crystal  symmetry  system  theory  remark  result  measured
wolframite-type magnesium molybdate  P2/c, monoclinic  -  r2SCAN+rVV10  -  mean electron mass 1.80 electron masses  -
AgGaGeSe4  I-4, tetragonal  -  r²SCAN  -  energy of formation -0.45 eV per atom  -
B1 indium monophosphide  -  -2.25% axial strain in the [111] direction  PET-OMat-S (machine-learned potential)  without LO-TO splitting  top optical phonon 142 cm⁻¹  InP (F-43m): highest zone-centre phonon 304 cm⁻¹ (at room temperature, by Raman scattering, on a single crystal)
TaNbCo2Si2  P-4m2, tetragonal  +0.75% (001) biaxial strain  DD-r2SCANH+SOC  doubtful: the step to a band edge, which was taken from another method's bands, may not hold here  calculated smallest direct gap 1.748 eV  -
Sr2ZnCuAs2  P-6m2  -  HSE06  -  density of states within about 0.2 eV of the Fermi level 0.370 states/eV per atom; shear modulus (Hill average) 34.89 GPa; Young's modulus (Hill average) 85.73 GPa; elastic constant C11 119.0 GPa; elastic constant C12 36.26 GPa; elastic constant C13 24.11 GPa  -
Co2LiSn  Fm-3m, cubic  -  r²SCAN  -  density of states within about 0.2 eV of the Fermi level 0.484 states/eV per atom; mean Fermi velocity 4.657 10⁵ m/s  -
Sn4Te3S2Se3  Cm, monoclinic  -  BEEF-vdW  doubtful: it relaxed to a cell whose proportions differ from the given one's by over 8%  calculated band gap 0.00 eV  -
ordered Rb0.5Li0.5Cl  P4/nmm, tetragonal  -  GGA-PBEsol  -  lowest optical phonon at the zone centre (negative if imaginary) 38.55 cm⁻¹; mean electronic relative permittivity 2.622; long-wavelength refractive index (mean over directions) 1.619; birefringence (extraordinary less ordinary index) -0.019  -
Cr3Co6InGa2  Immm  -  r²SCAN  -  volume 12.0 Å³ per atom  -
NaNbSe2  P6_3/mmc, hexagonal  -  LDA  -  volume 19.3 Å³ per atom  volume 20.10 Å³/atom (diffraction)
vanadium(IV) telluride  P-6m2, hexagonal  -  r2SCAN+rVV10  -  volume 27.1 Å³ per atom  VTe2 (C2/m): volume 24.47 Å³/atom (diffraction)
Rb3K2AgBi2  R-3m, rhombohedral  -  PET-OMAD-S+D3(BJ) (machine-learned potential)  -  bulk modulus 17 GPa  -
CH4  I-43m  at 2 GPa  vdW-DF-C09  -  volume 6.8 Å³ per atom  -
GeSi2  Imma  -3% biaxial strain in the (001) plane  GFN1-xTB (tight binding)  doubtful: the gap is so narrow that the bands may be crossed or inverted  calculated smallest direct gap 0.771 eV  -
ordered Hg0.5Zn0.5Se  Cm, monoclinic  -  GW (G₀W₀@HSE06)  -  calculated band gap 1.06 eV  -
zinc monoselenide  R3m, rhombohedral  -  PET-MAD-S 1.6 (machine-learned potential)  -  volume 22.8 Å³ per atom  ZnSe (F-43m): volume 22.55 Å³/atom (diffraction)